Within BEEF-vdW, S incorporated on the Sb sublattice (S_Sb) in BaZn2Sb2 in I4/mmm (1 out of 10) is found to have a density of states within about 0.4 eV of the Fermi energy of 0.164 states/eV per atom.

LaCdGa3 in F222 was studied in BEEF-vdW, where its theoretical electronic band gap equals 0.00 eV.

Within MS-B86bl, Ag incorporated on the Au sublattice (Ag_Au) (6-fold site) in Ba2Pt5Au5 in Pmmm (1 out of 10) (remark: doubtful: it includes the strain energy of another functional's geometry) is found to have a ΔE_sub of 0.30 eV.

A (001) surface slab of Hf2CoNi6 (roughly 12 angstroms thick, using the ordered phase's crystallographic axes, outermost nickel atoms replaced by palladium) was studied in HSE06 hybrid DFT, where its magnetic moment equals 0.35 μB/atom.

a TbB12(001) slab in Fm-3m (thickness t = 7.4 Å) was studied in HSE06 hybrid DFT, where its density of states within about 0.2 eV of the Fermi energy equals 0.176 states/eV per atom and its largest local magnetic moment (spin contribution) equals 6.054 Bohr magnetons.

The neutral Sb vacancy (V_Sb) in Ga6P5Sb in P3m1 (48-atom simulation cell, with respect to the elemental phases) was studied in DFT-LDA (remark: doubtful: it includes the strain energy of another functional's geometry), where its defect formation energy equals 1.80 eV.

WPt5 in R32 was studied in N12-SX, where its density of states within about 0.4 eV of the Fermi energy equals 0.611 states/eV per atom.

The (010) surface of SrYCuS3 in P21/m (3.9 Å film) was studied in HSE06 hybrid DFT, where its theoretical Eg (direct) equals 3.043 eV.

Within DFT (PBEsol), K incorporated on the vanadium sublattice (K_V) in tetragonal spinel ZnV2O4 (1 out of 8) (remark: not the ground state) is found to have a c of 8.375 Å, a mean dopant–neighbour distance over the 6 closest atoms of 2.381 Å and a relative variation of the volume per atom of 3.500 %.

Within DFT-LDA, a MnAuAg(110) slab in I4mm (thickness t = 7.1 Å) is found to have a magnetic moment of 1.41 μB/atom.

a Zr2O(11-20) slab in P-3m1 (thickness t = 4.9 Å) was studied in r²SCAN+rVV10, where its specific surface energy equals 2.06 J/m².

Within AM05, Sn incorporated on the Si sublattice (Sn_Si) (site 2 of 2) in Pd2Si in P31m (1 out of 9) (remark: doubtful: it includes the strain energy of another functional's geometry) is found to have a ΔE_sub of 0.66 eV.

A neutral Li vacancy in LiCaSb in Pnma (24-atom cell, from the pure elements) was studied in BEEF-vdW (remark: doubtful: it includes the strain energy of another functional's geometry), where its defect formation energy equals 1.39 eV.

Within DFT (PBEsol), SrMnTeO6 in P312 is found to have a B0 of 106 GPa.

ZrRh5P in P4/mmm was studied in DFT (PBEsol), where its density of states within about 0.4 eV of the Fermi energy equals 0.721 states/eV per atom.

Within HSE06 hybrid DFT, a FeCo8(100) slab in I4/mmm (thickness t = 11.1 Å) is found to have a theoretical electronic band gap of 0.00 eV.

A two-dimensional structure of ScGe2Sb3Te8 in Cm (1-layer slab) was studied in rVV10, where its cleaving energy equals 0.44 J/m².

Cs4Tl2Rh2BrCl11 in Pm (near configuration) was studied in DFT (PBEsol), where its E_int of the pair (< 0 for attraction) equals -0.006 eV.

Within r²SCAN+SOC, the neutral Sc self-interstitial (Sc_i) in Sc2Pt4AlSi3 in P-4m2 (40-atom simulation cell, with respect to the elemental phases) is found to have a defect formation energy of 2.56 eV.

Within HSE06 hybrid DFT, the (001) surface of Ba2AuSe in Cmcm (11.8 Å film) is found to have a work function Φ of 2.23 eV.

a MgSc2N(11-20) slab in P63/mmc (thickness t = 4.8 Å) was studied in r2SCAN meta-GGA, where its work function Φ equals 3.23 eV.

Within r2SCAN meta-GGA, SrGaBi in Pnma is found to have an a-axis length of 8.496 Å, a cell parameter along the b axis of 4.897 Å and a c of 9.333 Å.

Within HSE06 hybrid DFT, SrSeO3 in P21/m is found to have an a-axis length of 4.463 Å, a cell parameter along the b axis of 5.520 Å, a c of 6.627 Å, a ρ_calc of 4.581 g/cm³, an average distance from each atom to its closest neighbor of 1.883 Å and an angle between the a and c axes of the conventional cell of 107.7 deg. As measured, it has a = 6.57, b = 5.475, c = 4.455 Å (295 K, combined X-ray and neutron powder diffraction, on the paper's own axes).

TaSnPt2Se8 in Pm was studied in HSE06+D3(BJ), where its theoretical electronic band gap equals 0.00 eV.